Simulation summary

Within DFT (r2SCAN), MgIrGa [Pnma] is found to have a formation energy of -0.50 eV per atom.
Within r2SCANh, Ag2CdSiS4 [Pmn21] is found to have a magnetic moment of 0.00 μB per atom.
Within the study of a defect (r2SCAN, against HSE06's band edges), interstitial H in Al4B6O15 [R3] is found to have a defect's formation energy in mid-gap, under the growth that favours it of 1.87 eV.
Within r2SCANh, Zn16AsSe15 [Cm] is found to have a volume of 22.8 Å³ per atom.
Sr15MgSc32O64 [Fmm2] was studied in DFT (r2SCAN), where its density equals 4.51 g/cm³, its energy above competing phases equals 42 meV/atom and its cohesive energy equals 6.63 eV/atom.
YInO3 [P63cm] was studied in DD-RSH-CAM with spin-orbit coupling, where its theoretical band gap equals 4.73 eV. In experiments on it, the band gap is 3.8 eV (powder, diffuse reflectance edge).
Within r2SCAN+rVV10, NaZr3Te6 [P-31m] is found to have a bulk modulus of 25 GPa.
MgZnGe [F-43m] was studied in DFT (r2SCAN), where its bulk modulus equals 66 GPa.